Calculated properties

DFT-r2SCAN run on Eu4H9 [I4/mmm], (112) surface finished: surface energy = 0.57 J/m²
DFT-r2SCAN run on monoclinic calcium metaborate [P21/c] finished: volume = 9.0 Å³ per atom [experimental value: CaB2O4 (Pccn): volume 10.35 Å³/atom (diffraction)]
DFT-r2SCAN run on cubic ZnSc3 [Pm-3m] finished: density = 3.92 g/cm³, energy above competing phases = 123 meV/atom, cohesive energy = 3.49 eV/atom, states at Fermi level = 1.31 per eV per atom
r2SCAN+rVV10 run on Ag2CdSiTe4 [I-42m] finished: volume = 31.0 Å³ per atom